Simulation summary

CdMg5O6 (Amm2) was studied in DFT (PBEsol), where its formation energy from the elements equals -2.4 eV/atom.
Within HSE06 hybrid DFT, Hg6S3Se2Te (P3m1) (on the lattice of Cd6S3Se2Te) is found to have a computed band gap of 0.0 eV.
In the lab, Ge (P43212) shows a volume of 20.45 Å³/atom (diffraction). Within PET-OMat-S (machine-learned potential), Ge (P43212) is found to have a volume per atom of 22 Å^3/atom.
Within r²SCAN+SOC, Pd2WTi3 (Cmmm) (at 1.5 GPa) is found to have a volume per atom of 15 Å^3/atom.